First-principles data

| compound | symmetry | system | measured | theory | remark | ionization energy [eV] |
|---|---|---|---|---|---|---|
| PbGa6ZnAs8 | F-43m | (110) slab | - | r²SCAN | - | 5.0 |
| NiAs-type magnesium telluride | - | (11-24) slab | - | r2SCAN+rVV10 | - | 5.3 |
| beta-B2O3 | Cmc21 | (010) surface | - | r2SCAN+rVV10 | - | 8.3 |
| TaAg2SbO6 | C2/m | (001) slab | - | r²SCAN | - | 5.8 |
| Al2Mn4B4O12Te | I-42m | (110) slab | - | r2SCAN+U | - | 5.1 |
| Na4MgWO6 | C2 | (10-1) surface | - | r2SCAN+rVV10 | - | 4.2 |
| SrCd2Sb2 | P-3m1 | (01-11) surface | - | r2SCAN+rVV10 | - | 4.0 |
| Cd3Na2S6 | C2 | (001) slab | - | r2SCAN+rVV10 | - | 4.4 |
| HgAg2GeTe4 | I-42m | (001) slab | - | r2SCAN+D4 | - | 5.0 |
| PdMn3F8 | R-3 | (0001) slab | - | r²SCAN | - | 6.1 |
| Tc2BiKO6 | Pmn21 | (100) slab | - | r2SCAN+rVV10 | - | 3.5 |
| ordered Na0.8Li0.2H | Immm | (105) slab | - | r²SCAN | - | 4.3 |
| metaboric acid (HBO2) | Pca21 | (210) slab | - | r²SCAN | - | 8.5 |
| WCuKS4 | I-4 | (100) slab | - | r²SCAN | - | 5.8 |
| tetraphosphorus nonaoxide (P4O9) | P21/m | (100) slab | - | r2SCAN+rVV10 | - | 7.6 |
| α-iron sesquioxide | - | (01-12) slab | Fe2O3 (hematite (alpha, corundum type), R-3c): ionisation energy 6.6 eV (film, photoelectron spectroscopy) | r²SCAN | - | 5.7 |
| germanium oxide (GeO2) | P21/c | (101) slab | - | r²SCAN | - | 8.6 |
| Mg2HfSe4 | Cmmm | (201) surface | - | r2SCAN+rVV10 | - | 5.9 |
| CdNdFrPo2Te | Cmcm | (130) slab | - | r2SCAN+rVV10 | 4f levels left out | 4.7 |
| Rh2O3(II)-type aluminium oxide | - | (100) slab | - | r²SCAN | - | 6.3 |
| scandium oxide bromide (ScOBr) | R-3m | (0001) slab | - | r2SCAN+rVV10 | - | 7.2 |
| Sc2YN3 | P-3m1 | (10-12) slab | - | r²SCAN | - | 3.5 |
| PbGeAs2 | I-42d | (102) slab | - | r2SCAN+rVV10 | - | 4.9 |
| Hg2PbF6 | Cmce | (131) slab | - | r²SCAN | - | 7.3 |